Formula & Symmetry & System & Theory & Remark & Cell volume per atom [Å^3/atom] & observed \\
\hline
Ta3Pd2 & I4/mmm & - & PET-MAD-S 1.6 (machine-learned potential) & - & 16.7 & - \\
cubic Hf1 In3 N4 & Pm-3m, No. 221 & -0.8% biaxial strain in the (110) plane & MACE-MPA-0 (machine-learned potential) & - & 12.8 & - \\
rhombohedral C1 O1 Zr2 & R-3m, No. 166 & +0.5% uniaxial strain along [0001] & OFR2 & - & 12.5 & - \\
rhombohedral Pd1 Pt4 & R-3m, No. 166 & - & HSE & - & 15.1 & - \\
wurtzite GaP & P63mc & - & PET-OMAD-S (machine-learned potential) & - & 20.1 & GaP (F-43m): volume 20.24 Å³/atom (diffraction) \\
Cu3Au-type VPt3 & - & +1.5% uniaxial strain along [001] & MEAM (force field) & - & 14.5 & unstrained VPt3 (Pm-3m): volume 14.59 Å³/atom (diffraction) \\
monoclinic InTaO4 & - & - & GGA-PBEsol & - & 12.1 & volume 11.98 Å³/atom (diffraction) \\
tetragonal O4 Si1 Ti1 & I-4, No. 82 & - & GGA-PBEsol & - & 20.6 & - \\
tetragonal Au7 Mn1 & I4/mmm, No. 139 & - & r2SCAN-L & - & 17.8 & - \\
CaPd2P4 & I4/mmm & - & rev-vdW-DF2 & - & 19.3 & - \\
MnFePt4Ni4 & P2/m & - & r²SCAN & not the ground state & 13.3 & - \\
tetragonal Ag1 Ba1 Si6 & P4/mmm, No. 123 & - & HISS+SOC & - & 19.4 & - \\
orthorhombic ordered Sc0.5Al0.5N & Pmc21, No. 26 & -0.75% uniaxial strain along [010] & PET-MAD-S 1.6 (machine-learned potential) & doubtful: it relaxed to a cell whose proportions differ from the given one's by over 8% & 12.2 & - \\
triclinic Ag1 Cu1 In2 S1 Se1 Te2 & P1, No. 1 & - & r²SCAN & - & 28.1 & - \\
monoclinic O5 Si1 W1 & C2/c, No. 15 & - & SCAN+rVV10 & - & 12.3 & - \\
rhombohedral Al5 W1 & R32, No. 155 & - & MACE-MPA-0 (machine-learned potential) & - & 15.1 & - \\
trigonal C3 Nb1 Ta2 W3 & P3m1, No. 156 & - & r2SCAN+D3(BJ)-ATM & - & 13.0 & - \\
monoclinic Cu2 In2 Se5 Zn1 & Cm, No. 8 & - & DFT-LDA & - & 23.3 & - \\
rhombohedral Cl6 Cs1 In2 Y1 & R3, No. 146 & - & GGA-PBEsol & - & 34.8 & - \\
InPO4 & I41/amd & - & PET-OMAD-S (machine-learned potential) & - & 11.1 & InPO4 (Cmcm): volume 11.75 Å³/atom (diffraction) \\
Nb5Ir & Cmmm & - & optB88-vdW & - & 17.5 & - \\
WGeO4 & I41md & - & PET-OMAD-S (machine-learned potential) & - & 10.7 & - \\
orthorhombic O7 Ta1 Y3 & Cmcm, No. 63 & - & BEEF-vdW & - & 13.5 & O7 Ta1 Y3 (C2221): volume 13.17 Å³/atom (diffraction) \\
W5VN6 & P-6m2 & - & BEEF-vdW & - & 10.1 & - \\
KLaSe2 & P63/mmc & - & r²SCAN & - & 32.6 & - \\
Cu4InAu3Sn4 & I-42m & - & GGA-PBEsol & - & 19.2 & - \\
cubic Hf1 Ir1 Mg1 Tl1 & F-43m, No. 216 & - & r²SCAN & - & 18.1 & - \\
fergusonite LaNbO4 & C2/c, No. 15 & +0.8% uniaxial strain along [001] & r²SCAN & - & 14.0 & unstrained LaNbO4 (C2/c): volume 13.85 Å³/atom (diffraction) \\
monoclinic O8 Sn3 Zr1 & Cm, No. 8 & - & PET-OMat-S+D3(BJ) (machine-learned potential) & - & 14.5 & - \\
B4As3P & P-43m & - & r²SCAN & - & 13.2 & - \\
Ti2CGe MAX phase & P63/mmc, No. 194 & +0.5% biaxial strain in the (10-10) plane & HSE03 & - & 13.2 & - \\
orthorhombic Li2 O3 Ti1 & Imm2, No. 44 & - & optB88-vdW & - & 8.8 & Li2 O3 Ti1 (C2/c): volume 8.86 Å³/atom (diffraction) \\